First-principles data

PBE0@PBE predicts that GaAl3O6 (space group R3) (-1% uniaxial strain along [0001]) has a calculated band gap of 7.1 eV. Measurements on GaAl3O6 (alloy, R-3c) find a band gap of 7.88 eV (film, XPS energy-loss onset).
MACE-MPA-0 (machine-learned potential) predicts that SnTiPb$_{2}$O$_{6}$ (space group #25) (+0.75% biaxial strain in the (100) plane) has a volume of 14 Å³ per atom.
r2SCAN meta-GGA gives Ni4B6O15 (space group R3) a magnetic moment of 0.2 μB per atom.
GGA-PBEsol predicts that CoFe$_{3}$B$_{4}$ (space group #6) (-3.6% uniaxial strain along [010]) has a lattice constant a of 3.964 Å, a lattice constant b of 2.857 Å, a lattice constant c of 5.380 Å, a density of 7.351 g/cm³, a mean distance to the nearest neighbour of 1.930 Å and a shortest distance from B to its first shell of neighbours of 1.767 Å.
GW (G0W0 from PBE) gives GaBNP (space group #156) a calculated smallest direct gap of 1.413 eV.
PET-OMAD-S+D3(BJ) (machine-learned potential) gives Sc$_{2}$Te$_{2}$ClI (space group #156) a bulk modulus of 30 GPa.
HSEsol gives TiSc$_{2}$GeO$_{7}$ (space group #36) a calculated smallest direct gap of 4.888 eV.
LAK predicts that breithauptite (NiSb) (space group #194) has a density of states within about 0.2 eV of the Fermi level of 0.441 states/eV per atom.
revPBE+D3(BJ) predicts that InB3N4 (space group P3m1) has a volume of 8 Å³ per atom.
DFT-LDA predicts that As$_{3}$Sb (space group #6) has a shear modulus (Hill average) of 31.78 GPa, a Young's modulus (Hill average) of 80.06 GPa, a Poisson's ratio (Hill average) of 0.260, a longitudinal speed of sound in a polycrystal of 3.945 km/s, a transverse speed of sound in a polycrystal of 2.248 km/s and an elastic Debye temperature of 262.0 K.
GGA-PBE gives willemite-II Si$_{3}$N$_{4}$ a calculated band gap of 4.1 eV. As measured, Si3N4 (amorphous) has a band gap of 5.0 eV (298 K).
GGA-PBE gives cubic antiperovskite SnCa$_{3}$O a formation energy of -1.6 eV per atom.
PBEsol+D3(BJ) predicts that Bi$_{2}$O$_{2}$Se (space group #139) (-2.4% uniaxial strain along [001], other dimensions held) has an energy relative to the unstrained cell of 4.828 meV/atom and a uniaxial stress, positive in tension of -3.653 GPa.
DFT-LDA gives In2SeS (space group P-3m1) an elastic constant C13 of 15.34 GPa, an elastic constant C33 of 40.19 GPa, an elastic constant C44 of 9.57 GPa and a Poisson's ratio (Hill average) of 0.283.
GGA-PBEsol predicts that BaPbO2 (space group R-3m) (remark: without LO-TO splitting) has a highest zone-center phonon of 496 cm⁻¹.
GGA-PBE gives a freestanding sheet of SnSb$_{2}$Te$_{4}$ a mean in-plane Young's modulus of the sheet of 73.50 N/m.
GGA-PBE gives SnGeSi6 (space group P-42m) (at 1.5 GPa) (remark: without LO-TO splitting) a highest zone-center phonon of 468 cm⁻¹.
GGA-PBE gives Ca2ZrSnO6 (space group Amm2) a formation energy of -2.6 eV per atom.
DFT-LDA gives YScN2 (space group P4/mmm) a formation energy of -2.2 eV per atom.
GGA-PBE predicts that ScGaN2 (space group P4/mmm) has a lowest optical phonon at the zone centre (negative if imaginary) of 62.72 cm⁻¹.
HSE06 hybrid DFT gives PbRb₂SeSO₆ (space group R3̄m) (on the lattice of Rb2CdSeSO6) a calculated band gap of 4.8 eV.
DFT-LDA predicts that GeSi$_{2}$N$_{4}$ (space group #11) (+1% biaxial strain in the (001) plane) has a lattice constant a of 7.768 Å, a lattice constant b of 2.976 Å, a lattice constant c of 7.695 Å, a density of 3.987 g/cm³, a mean distance to the nearest neighbour of 1.742 Å and a shortest distance from Si to its first shell of neighbours of 1.722 Å.
GGA-PBEsol predicts that a freestanding sheet of Ga$_{3}$Hg$_{3}$Se$_{2}$STe$_{3}$ has a mean distance to the nearest neighbour of 2.545 Å, a height between the outermost atoms of 5.817 Å, a lattice constant a of 6.287 Å and a mean distance from the Hg site to its 4 nearest neighbours of 2.849 Å.
PBE+D3(BJ) predicts that NbSeTe (space group P-6m2) has a formation energy of -0.6 eV per atom.
HSE06 hybrid DFT gives a freestanding sheet of BeSiCSe a calculated smallest direct gap of 2.715 eV.
GGA-PBEsol gives WCa$_{3}$O$_{6}$ (space group #148) (-2% biaxial strain in the (0001) plane) a calculated smallest direct gap of 3.471 eV.
PET-MAD-S 1.6 (machine-learned potential) predicts that TiHfN (space group #65) (+1.5% biaxial strain in the (001) plane) has an energy relative to the unstrained cell of 7.622 meV/atom and a mean in-plane stress, positive in tension of 5.706 GPa.
GGA-PBEsol gives μ-Ni$_{6}$Nb$_{7}$ a volume of 14 Å³ per atom.
GGA-PBEsol predicts that a freestanding sheet of TaBiSe$_{4}$ (+0.5% uniaxial strain in its plane, at right angles to a shortest lattice vector) has a work function of 5.6 eV.
GGA-PBE gives NbTaC$_{2}$ (space group #123) a density of states within about 0.2 eV of the Fermi level of 0.332 states/eV per atom and a mean Fermi velocity of 8.661 10⁵ m/s.
PET-OMAD-S (machine-learned potential) predicts that Ti$_{2}$Zr$_{2}$HfN$_{5}$ (space group #166) (-1% uniaxial strain along [0001]) has a volume of 11 Å³ per atom.
r2SCAN meta-GGA predicts that Nb$_{4}$TaN$_{5}$ (space group #8) has a lattice constant a of 12.60 Å, a lattice constant b of 2.951 Å, a lattice constant c of 5.865 Å, a density of 9.526 g/cm³, a mean distance to the nearest neighbour of 2.223 Å and a β of the conventional cell of 95.48 °.